Simulation summary

[DFT-PBE] Bi2GaIn, thin film exposing the (001) face, about 15 Å thick, with P for the outermost Bi: electron work function = 5.2 eV
[DFT-PBEsol] ZrTaS4 (space group P2/m), isolated sheet, 1 layer: electron work function = 5.3 eV
[DFT-PBEsol] Ir6Ru (100) surface (space group C2/m), 8.5 Å film: electron work function = 5.2 eV
[DFT-PBE] fcc copper (110) surface, 5.0 Å film: electron work function = 4.5 eV [experimental value: work function 4.7 eV (fcc, (110) face)]
[DFT-r2SCAN] CuNiSb2 (10-10) surface (space group P-3m1), 14.0 Å film: electron work function = 4.6 eV
[DFT-PBEsol] PbTi3, thin film exposing the (0001) face, about 10 Å thick, with Al for the outermost Pb: electron work function = 4.3 eV
[DFT-PBEsol] Ni2B (dinickel boride) (space group I4/mcm), (101) facet, 8.0 Å film: electron work function = 5.0 eV
[rev-vdW-DF2] Hf2TiSe6 (space group C2/m), sheet, 2 layers: electron work function = 5.5 eV
[DFT-PBE] SnTiSe4 (space group P2/m), isolated sheet, 1 layer: electron work function = 5.6 eV
[DFT-PBEsol] VTiO4 (010) surface (space group Cmmm), 13.0 Å film: electron work function = 5.3 eV
[DFT-r2SCAN] Al4Cu5Ir (010) surface (space group C2/m), 4.0 Å film: electron work function = 4.5 eV
[DFT-PBEsol] NbTaTe8 (100) surface (space group P422), 19.4 Å film: electron work function = 4.8 eV
[DFT-PBE] Sn2InPd (11-20) surface (space group P-3m1), 6.7 Å film: electron work function = 4.3 eV
[r²SCAN+D3(BJ)] Ga (gallium) (space group Cmce), (010) facet, 7.6 Å film: electron work function = 4.5 eV [experimental value: Ga (Cmce): work function 4.2 eV]
[DFT-PBEsol] rock salt hafnium nitride (001) surface (space group Fm-3m), 6.8 Å film: electron work function = 2.3 eV [experimental value: HfN (Fm-3m): work function 3.7 eV]
[DFT-r2SCAN] PdSi (palladium monosilicide), thin film exposing the (001) face, about 12 Å thick: electron work function = 4.7 eV
[r²SCAN+D3(BJ)] Ti2LiO4 (010) surface (space group Imm2), 8.0 Å film: electron work function = 3.0 eV
[RPBE] WN (tungsten mononitride) (space group P6_3mc), (10-10) facet, 10.0 Å film: electron work function = 4.7 eV [experimental value: WN (phase not stated): work function 5 eV (capacitor top electrode material)]
[optB86b-vdW] CaF2-type platinum dialuminide (110) surface, 8.3 Å film: electron work function = 4.6 eV
[DFT-PBE] NiPd2IrGe2 (001) surface (space group P-4m2), 12.9 Å film: electron work function = 4.6 eV
[optB88-vdW] FeMn3Te4 (10-10) surface (space group P-3m1), 10.6 Å film: electron work function = 4.7 eV
[DFT-r2SCAN] B6P (boron subphosphide) (space group R-3m), (10-11) facet, 9.5 Å film: electron work function = 5.9 eV
[DFT-PBEsol] PbSiGe2 (11-20) surface (space group R3m), 6.3 Å film: electron work function = 4.7 eV
[optB88-vdW] NiHf, thin film exposing the (001) face, about 8 Å thick: electron work function = 4.3 eV